DFT results

crystal & symmetry & case & functional & remark & result & measured \\
\hline
ilmenite-type SnMnO$_{3}$ & R$\bar{3}$, No. 148 & neutral antisite Sn on the Mn sublattice (SnMn), 40 atoms per supercell & DFT (PBE) & - & theoretical widest gap in the density of states around E$_{F}$ 0.851 eV; theoretical E$_{LUMO}$ − E$_{HOMO}$ 0.851 eV & - \\
monoclinic Al$_{2}$Ga$_{2}$SiO$_{8}$ & Cm, No. 8 & - & HSE06@PBE & - & theoretical widest gap in the density of states around E$_{F}$ 5.332 eV; theoretical E$_{LUMO}$ − E$_{HOMO}$ 5.332 eV & - \\
hexagonal NbGaC$_{2}$ & P6$_{3}$mc, No. 186 & - & HSE03 & - & theoretical widest gap in the density of states around E$_{F}$ 0.585 eV; theoretical E$_{LUMO}$ − E$_{HOMO}$ 0.585 eV & - \\
rhombohedral ordered In$_{0.5}$Ga$_{0.25}$Al$_{0.25}$P & R3m, No. 160 & substitutional Cd on the Al site (CdAl), 1 in every 4 substituted & r2SCAN meta-GGA & - & theoretical widest gap in the density of states around E$_{F}$ 1.051 eV; theoretical E$_{LUMO}$ − E$_{HOMO}$ 0.000 eV & undoped In0.5Ga0.25Al0.25P (alloy, F-43m): band gap 2.25 eV (disordered alloy, at direct-indirect crossover composition) \\
Sc2GaAlO6 & R3 & Zr substituting for Sc (site 2 of 2), 1 in 8 & r2SCAN meta-GGA & - & theoretical widest gap in the density of states around E$_{F}$ 4.867 eV; theoretical E$_{LUMO}$ − E$_{HOMO}$ 0.000 eV & - \\
trigonal SnHfSSe$_{3}$ & P3m1, No. 156 & substitutional As on the S site (AsS), 1 in every 4 substituted & HSE06 hybrid DFT & - & theoretical widest gap in the density of states around E$_{F}$ 0.592 eV; maximum local spin moment 0.203 μ_B & - \\
Ge5Si9 & C2 & Mg substituting for Si (site 4 of 5), 5.56% Mg & DFT (PBE) & - & theoretical widest gap in the density of states around E$_{F}$ 0.346 eV; theoretical E$_{LUMO}$ − E$_{HOMO}$ 0.000 eV & - \\
Zn2SnGeO6 & R3 & neutral Sn-on-Zn antisite (site 2 of 2), 40-atom cell & HSE06@PBE & - & theoretical widest gap in the density of states around E$_{F}$ 2.527 eV; theoretical E$_{LUMO}$ − E$_{HOMO}$ 0.807 eV & - \\
hexagonal WSSe & P$\bar{6}$m2, No. 187 & substitutional Cr on the W site (CrW) (next to 6 Se), 1 in every 12 substituted & GFN1-xTB (tight binding) & - & theoretical widest gap in the density of states around E$_{F}$ 0.226 eV; theoretical E$_{LUMO}$ − E$_{HOMO}$ 0.226 eV & WSSe (P3m1): optical gap 1.9 eV (film, 1 layer, 0 K, photoluminescence) \\
phenacite-type Ge$_{3}$N$_{4}$ & - & substitutional In on the Ge site (InGe), 1 in every 12 substituted & DFT (PBEsol) & doubtful: the moment doesn't fit the electron count, so bands are partly filled on this k-mesh & theoretical widest gap in the density of states around E$_{F}$ 1.615 eV; theoretical E$_{LUMO}$ − E$_{HOMO}$ 0.000 eV & - \\
beta-Si$_{3}$N$_{4}$ & P6$_{3}$/m, No. 176 & - & mBJ & - & theoretical widest gap in the density of states around E$_{F}$ 5.787 eV; theoretical E$_{LUMO}$ − E$_{HOMO}$ 5.787 eV & Si3N4 (amorphous): band gap 5.0 eV (approximate value) \\
ordered Mg$_{0.5}$Cd$_{0.5}$Cl$_{2}$ & - & neutral Cd vacancy defect (VCd) in a sheet, 24 atoms per supercell & HSE03 & doubtful & theoretical widest gap in the density of states around E$_{F}$ 2.822 eV & - \\
triclinic Ga$_{4}$Al$_{2}$P$_{3}$As$_{3}$ & P1, No. 1 & - & DFT (PBEsol) & - & theoretical widest gap in the density of states around E$_{F}$ 1.295 eV; theoretical E$_{LUMO}$ − E$_{HOMO}$ 1.295 eV & - \\
monoclinic ordered PbS$_{0.6}$Se$_{0.4}$ & C2/m, No. 12 & - & HSE06@PBE & - & theoretical widest gap in the density of states around E$_{F}$ 0.720 eV; theoretical E$_{LUMO}$ − E$_{HOMO}$ 0.720 eV & - \\
tetragonal ordered SrZr$_{0.5}$Ti$_{0.5}$O$_{3}$ & I4/m, No. 87 & substitutional Ba on the Sr site (BaSr), 1 in every 6 substituted & PBEsol0 & - & theoretical widest gap in the density of states around E$_{F}$ 4.766 eV; theoretical E$_{LUMO}$ − E$_{HOMO}$ 4.766 eV & - \\
MgCd3Zn4O8 & P3m1 & neutral Zn vacancy (site 1 of 2), 32-atom cell & DFT (PBEsol) & doubtful: the moment doesn't fit the electron count, so bands are partly filled on this k-mesh & theoretical widest gap in the density of states around E$_{F}$ 0.448 eV; theoretical E$_{LUMO}$ − E$_{HOMO}$ 0.000 eV & - \\
orthorhombic ordered Mg$_{0.25}$Cd$_{0.5}$Zn$_{0.125}$Hg$_{0.125}$Te & Imm2, No. 44 & - & DFT (PBE) & - & theoretical widest gap in the density of states around E$_{F}$ 0.615 eV; theoretical E$_{LUMO}$ − E$_{HOMO}$ 0.615 eV & - \\
rhombohedral GaBP$_{2}$ & R3m, No. 160 & - & PBEsol+D3(BJ) & - & theoretical widest gap in the density of states around E$_{F}$ 0.399 eV; theoretical E$_{LUMO}$ − E$_{HOMO}$ 0.399 eV & - \\
Ga2Al3As5 & Cm & Ge substituting for Ga (site 1 of 2), 1 in 6 & DFT (PBEsol) & - & theoretical widest gap in the density of states around E$_{F}$ 0.423 eV; theoretical E$_{LUMO}$ − E$_{HOMO}$ 0.000 eV & - \\
Hf2ZrSnO8 & Fmm2 & neutral Sn interstitial, 24-atom cell & SCAN & - & theoretical widest gap in the density of states around E$_{F}$ 0.959 eV; theoretical E$_{LUMO}$ − E$_{HOMO}$ 0.959 eV & - \\
GeSi5N8 & Pm & - & HSE06 hybrid DFT & - & theoretical widest gap in the density of states around E$_{F}$ 5.663 eV; theoretical E$_{LUMO}$ − E$_{HOMO}$ 5.663 eV & - \\
GaP & - & neutral antisite Ga on the P sublattice (GaP), 32 atoms per supercell & SCAN & doubtful: the moment doesn't fit the electron count, so bands are partly filled on this k-mesh & theoretical widest gap in the density of states around E$_{F}$ 1.144 eV; theoretical E$_{LUMO}$ − E$_{HOMO}$ 0.000 eV & undoped GaP (F-43m): band gap 2.26 eV (approximate) \\
Hf2GeSiO8 & I-4 & - & PBE0@PBE & - & theoretical widest gap in the density of states around E$_{F}$ 7.138 eV; theoretical E$_{LUMO}$ − E$_{HOMO}$ 7.138 eV & - \\
monoclinic ordered Ga$_{0.4}$Al$_{0.6}$P$_{0.8}$As$_{0.2}$ & Cm, No. 8 & - & HSE06@PBE & - & theoretical widest gap in the density of states around E$_{F}$ 2.203 eV; theoretical E$_{LUMO}$ − E$_{HOMO}$ 2.203 eV & - \\